Calculated properties

We ran HSE06 on zinc-site cobalt in zincblende zinc monosulfide (Co doping level: 12.5%) and found that its calculated widest gap near the Fermi level is 3.159 eV, its calculated gap between filled and empty levels is 3.159 eV, its net spin moment of the cell is 3 μB and its largest spin moment on one atom is 2.597 μB. Experimentally, undoped ZnS (F-43m) has a band gap of 3.7 eV (295 K, optical transmission).
When Sr3Fe3Si2NbO14 in P321, no. 150 is calculated with HSE06 (remark: not the ground state), the calculated widest gap near the Fermi level is 3.756 eV, the calculated gap between filled and empty levels is 3.756 eV and the largest spin moment on one atom is 4.013 μB. In the lab, Sr3Fe3Si2NbO14 (P321) shows an ordered moment of 3.87 μB (for Fe, 1.8 K, neutron powder diffraction).
When Cs2LiYI6 in Fm-3m, no. 225 is calculated with PBE0, the calculated widest gap near the Fermi level is 4.955 eV and the calculated gap between filled and empty levels is 4.955 eV.
When a neutral missing zirconium atom in K2Ag2ZrS4 in C2, no. 5 (36-atom supercell) is calculated with revPBE0, the calculated widest gap near the Fermi level is 2.116 eV and the largest spin moment on one atom is 0.413 μB.
We ran r2SCAN-L on a neutral missing oxygen atom (site 1 of 3) in AgGaSe2O8 in C2/m, no. 12 (48-atom supercell) and found that its calculated widest gap near the Fermi level is 1.504 eV and its calculated gap between filled and empty levels is 1.504 eV.
We ran HSE06 on calcium-site vanadium in CaWO4 (calcium wolframate) in I4_1/a, no. 88 (on 1 of 8 sublattice sites) and found that its calculated widest gap near the Fermi level is 3.001 eV, its calculated gap between filled and empty levels is 3.001 eV, its net spin moment of the cell is 3 μB and its largest spin moment on one atom is 2.409 μB.
When Fr2RbLuF6 in Fm-3m, no. 225 is calculated with r2SCAN+D3(BJ)-ATM, the calculated widest gap near the Fermi level is 5.728 eV and the calculated gap between filled and empty levels is 5.728 eV.
We ran r2SCAN on sulfur-site bromine (site 2 of 3) in NaAlP2S6 in Fdd2, no. 43 (on 1 of 24 sublattice sites) (remark: doubtful) and found that its calculated widest gap near the Fermi level is 1.106 eV.
When karrooite (MgTi2O5) in Cmcm is calculated with M08-HX, the calculated widest gap near the Fermi level is 8.008 eV and the calculated gap between filled and empty levels is 8.008 eV. When it is measured, the band gap is 3.4 eV (pseudobrookite).
We ran HSE06 on a neutral missing germanium atom (site 6 of 6) in Ge6STe5 in P1, no. 1 (24-atom supercell) and found that its calculated widest gap near the Fermi level is 0.694 eV and its calculated gap between filled and empty levels is 0.000 eV.
When F substituting for O in Sr2OBr2 in Ibam (1 in 6) is calculated with PBEsol, the calculated widest gap near the Fermi level is 3.290 eV and the calculated gap between filled and empty levels is 0.000 eV.
When tetragonal scheelite BiVO4 in I41/a is calculated with evGW0@r2SCAN, the calculated widest gap near the Fermi level is 3.855 eV and the calculated gap between filled and empty levels is 3.855 eV.
We ran PBEsol+U on scandium-site titanium in Ba2ScAgO4 in P4/mmm, no. 123 (on 1 of 4 sublattice sites) and found that its calculated widest gap near the Fermi level is 2.086 eV and its calculated gap between filled and empty levels is 0.000 eV.
When In substituting for Zn in ZnAl2Te4 in P-42m (1 in 4) is calculated with HISS, the calculated widest gap near the Fermi level is 1.700 eV and the calculated gap between filled and empty levels is 0.000 eV.
When AgRhF4 in C2/c, no. 15 is calculated with HLE16, the calculated widest gap near the Fermi level is 1.352 eV and the calculated gap between filled and empty levels is 1.352 eV.
When a neutral missing cadmium atom (site 1 of 2) in ordered Mg0.5Cd0.5S0.75Te0.25 in R3m, no. 160 (32-atom supercell) is calculated with r2SCAN+D3(BJ), the calculated widest gap near the Fermi level is 1.882 eV and the calculated gap between filled and empty levels is 0.000 eV.
We ran HISS on oxygen-site silicon (next to 2 Nb and 1 Sc) in wolframite-type scandium orthoniobate in P2/c, no. 13 (Si doping level: 6.25%) and found that its calculated widest gap near the Fermi level is 3.163 eV and its calculated gap between filled and empty levels is 2.055 eV. In the lab, undoped ScNbO4 (monoclinic wolframite-type, P2/c) shows a band gap of 4.8 eV (powder, UV-vis diffuse reflectance).
When F substituting for O (site 1 of 3) in GeGa2O4 in Ama2 (1 in 24) is calculated with HSE06, the calculated widest gap near the Fermi level is 4.125 eV and the calculated gap between filled and empty levels is 0.000 eV.
We ran rVV10 on zirconium-site lutetium (site 3 of 3) in ordered Hf0.25Zr0.75S1.5Se0.5 in P2/m, no. 10 (on 1 of 6 sublattice sites) (remark: doubtful) and found that its calculated widest gap near the Fermi level is 0.389 eV.
We ran r2SCAN on β-WSnO4 and found that its calculated widest gap near the Fermi level is 3.856 eV and its calculated gap between filled and empty levels is 3.856 eV. In experiments on it, the band gap is 2.6 eV (β, cubic).
When a neutral sulfur-on-selenium antisite defect (site 3 of 4) in ordered GeS0.375Se0.625 in P1, no. 1 (32-atom supercell) is calculated with HSE06, the calculated widest gap near the Fermi level is 1.593 eV and the calculated gap between filled and empty levels is 1.593 eV.
We ran N12 on niobium-site rhodium in LaNbO4 (lanthanum orthoniobate) in I4_1/a, no. 88 (on 1 of 8 sublattice sites) and found that its calculated widest gap near the Fermi level is 1.312 eV and its calculated gap between filled and empty levels is 1.043 eV. Experiment gives undoped LaNbO4 (monoclinic fergusonite, C2/c) a band gap of 4.35 eV (powder, UV-vis diffuse reflectance).
We ran HSEsol on copper-site mercury in a sheet of CuC4N2H4Cl2 (on 1 of 4 sublattice sites) and found that its calculated widest gap near the Fermi level is 2.753 eV, its calculated gap between filled and empty levels is 2.753 eV, its net spin moment of the cell is 3 μB and its largest spin moment on one atom is 0.689 μB.
We ran HSE06 on a neutral Bi vacancy (6-fold site) in MnBi2S4 in C2/m (28-atom cell) (remark: not the ground state) and found that its calculated widest gap near the Fermi level is 0.650 eV, its calculated gap between filled and empty levels is 0.117 eV, its net spin moment of the cell is 17 μB and its largest spin moment on one atom is 4.517 μB.